Calculated properties

## tausonite (TiSrO$_{3}$), +2% biaxial strain in the (111) plane
PBE results
V/N: 12.6 Å³ per atom
experiment: unstrained TiSrO3 (Pm-3m): volume 11.85 Å³/atom (diffraction)

## orthorhombic AlAgO$_{2}$
WC results
V/N: 12.6 Å³ per atom
experiment: volume 12.73 Å³/atom (diffraction)

## polar orthorhombic ZrO$_{2}$, -1.2% uniaxial strain along [100]
rigid-ion Morse (force field) results
V/N: 11.4 Å³ per atom
experiment: unstrained ZrO2 (Pca21): volume 11.28 Å³/atom (diffraction)

## ZnCdO$_{2}$ in P-4m2
r²SCAN+D3(BJ)-ATM results
V/N: 13.8 Å³ per atom

## ZrNb4C2N3 in R-3m
PBE results
V/N: 11.3 Å³ per atom

## Tl$_{6}$SiGeF$_{14}$ in Cmmm
PBEsol results
V/N: 16.6 Å³ per atom

## PbZnSe2 in P-6m2
LDA results
V/N: 29.1 Å³ per atom

## ZrSe$_{3}$ in P2$_{1}$/m, +0.75% uniaxial strain along [100]
r²SCAN+D3(BJ) results
V/N: 24.1 Å³ per atom
experiment: unstrained ZrSe3 (P21/m): volume 23.89 Å³/atom (diffraction)

## γ-InSe in R3m
PET-OMat-S+D3(BJ) (machine-learned potential) results
V/N: 29.3 Å³ per atom

## VHfS$_{4}$ in P-6m2, spins alternating (0001) planes
PBE+D3(BJ) results
V/N: 18.9 Å³ per atom

## VWTa$_{2}$P$_{4}$ in P3m1
SevenNet-l3i5 (machine-learned potential) results
V/N: 15.1 Å³ per atom

## NbAlSr$_{2}$O$_{6}$ in P4/mmm
MACE-MPA-0 (machine-learned potential) results
V/N: 12.5 Å³ per atom